Simulation summary

Mg1 Mn1 O3 (space group R-3, rhombohedral), neutral missing Mg atom, supercell of 40 atoms by GGA-PBEsol (remark: doubtful: the moment doesn't fit the electron count, so bands are partly filled on this k-mesh) → net magnetic moment of the simulation cell (spin only) 1.817 μB, largest local spin magnetic moment μ_spin 2.627 μB
AgSn2 (space group Fm-3m), In substituting for Sn, 1 in 16 by rev-vdW-DF2 (remark: doubtful: it includes the strain energy of another functional's geometry) → substitutional energy -0.12 eV
Al1 B1 P2 (space group P3m1, trigonal), neutral missing P atom (site 5 of 6), supercell of 48 atoms by GGA-PBEsol → calculated gap between the highest occupied and lowest unoccupied levels 0.000 eV
metacinnabar (mercury sulfide), (110)-oriented surface, slab thickness = 10.4 Å by HSE → ionization energy 6.05 eV; vs experimental value: HgS (phase not stated): ionisation energy 5.9 eV (photoelectric threshold)
Li2 Mn3 Nb1 O8 (space group C2/m, monoclinic), neutral missing O atom (next to 1 Li and 3 Mn), supercell of 28 atoms by GGA-PBE → average outward displacement of the defect's nearest neighbors 0.216 Å, largest atomic shift in the host crystal 0.684 Å
HfNbCN (space group P-6m2), O substituting for C, 1 in 8 by r²SCAN → density of states within about 0.4 eV of the Fermi energy 0.259 states/eV per atom
diamond cubic silicon, (001)-oriented surface, 13.6 Å film with H-terminated surfaces by r²SCAN → ionization energy 5.09 eV
zinc-blende ZnS by rSCAN → volume per atom 19.4 Å³/atom; vs experimental value: volume 19.78 Å³/atom (diffraction)
GaAlSb2 (space group P3m1), (11-20) surface, 6.6 Å film by GGA-PBEsol (remark: doubtful: it includes the strain energy of another functional's geometry) → specific surface energy 0.56 J/m²
AlN (space group F-43m) by LAK → calculated minimum vertical band gap 5.361 eV; vs experimental value: AlN (F-43m): smallest direct gap 5.93 eV (film, spectroscopic ellipsometry)
ordered Mg2.5Zn0.5Al (space group Amm2, orthorhombic) by GGA-PBEsol (remark: doubtful) → ΔE_mix vs. Amm2 Mg5Al3 and Amm2 Mg5Zn3 9.736 meV atom⁻¹
alpha-cristobalite SiO2 (space group P41212), (001) surface, 5.3 Å film by GGA-PBEsol → ionization energy 7.79 eV; vs experimental value: SiO2 (amorphous): ionisation energy 9.4 eV
C1 N2 Ti3 (space group P-3m1, trigonal), (10-10)-oriented surface, slab thickness = 10.4 Å by DFT-LDA → vacuum work function 3.80 eV
Ta2O5 (space group Cmmm) by GGA-PBE (remark: doubtful: it includes the strain energy of another functional's geometry) → E_form -2.97 eV per atom; vs experimental value: Ta2O5 (phase not stated): formation enthalpy -489 kcal/mol (298 K)
ordered Mg0.5Zn0.5Se (space group P3m1, trigonal) by HSE06@PBE → calculated largest spacing between adjacent energy levels near the Fermi level 2.680 eV, calculated gap between the highest occupied and lowest unoccupied levels 2.680 eV
Al3 As3 Ga1 Sb1 (space group R3m, rhombohedral) by GFN1-xTB (tight binding) → K_0 55 GPa
tantalum carbide (TaC) (space group P3m1, trigonal) by GGA-PBE → lattice constant a 3.460 Å, c lattice constant 13.58 Å
cinnabar CdTe (space group P3121), Mn substituting for Cd, 16.7% Mn by GGA-PBE → net magnetic moment of the simulation cell (spin only) 5 μB, largest local spin magnetic moment μ_spin 4.227 μB
Fe2 Ni9 Pt1 (space group P-3m1, trigonal) by EAM (force field) → second-order elastic constant C44 63.38 GPa
ordered W0.75Mo0.25Si2 (space group P2/m, monoclinic), neutral C at an interstitial site, supercell of 24 atoms by AM05 → density of states within about 0.4 eV of the Fermi energy 0.162 states/eV per atom
Se1 Te1 W1 (space group P63mc, hexagonal), nanosheet, 1-layer slab by rev-vdW-DF2 (remark: doubtful) → electron affinity (EA) 4.09 eV
MoSeTe (space group P63mc) by DFT-LDA → electron effective mass 0.53 mₑ
ordered GeS0.5Te0.5 (space group Cm, monoclinic), (010)-oriented surface, slab thickness = 8.1 Å by PET-OMat-S (machine-learned potential) → specific surface energy 0.21 J/m²
C2 Nb1 Si1 (space group R3m, rhombohedral), (11-20)-oriented surface, slab thickness = 9.6 Å by r²SCAN+rVV10 → vacuum work function 4.01 eV
Cd2 Hg8 S8 Se1 Te1 (space group Pm, monoclinic) by GGA-PBEsol → lattice constant a 7.308 Å, lattice constant b 4.208 Å, c lattice constant 17.43 Å, mass density 7.173 g/cm^3, average distance from each atom to its closest neighbor 2.558 Å, conventional-cell β 98.03 deg
boron oxide (B2O3) (space group R-3c, rhombohedral) by SCAN (remark: doubtful: it includes the strain energy of another functional's geometry) → E_form -2.58 eV per atom; vs experimental value: B2O3 (hexagonal, P3121): formation enthalpy -1273.5 kJ/mol (298 K)
S1 Sb2 Se1 Te1 (space group P2/m, monoclinic), nanosheet, 3 layers thick by HSE06@PBE → electron affinity (EA) 4.55 eV
strontium hexaboride (SrB6) (space group Pm-3m, cubic), (311)-oriented surface, slab thickness = 3.8 Å by HSE → electron affinity (EA) 3.54 eV
BiSc2SbSe2Te4, sheet by GGA-PBE (remark: doubtful) → ionization energy 5.28 eV
YInScAlN4 (space group Cm), (010) surface, 7.0 Å film by GGA-PBE → specific surface energy 1.09 J/m²
Co5 Ni1 (space group P2/m, monoclinic), (001)-oriented surface, slab thickness = 18.0 Å by DFT-LDA → vacuum work function 5.17 eV
Bi2 S1 Sb2 Te5 (space group Pm, monoclinic) by HSE06@PBE → calculated VBM–CBM gap 0.53 eV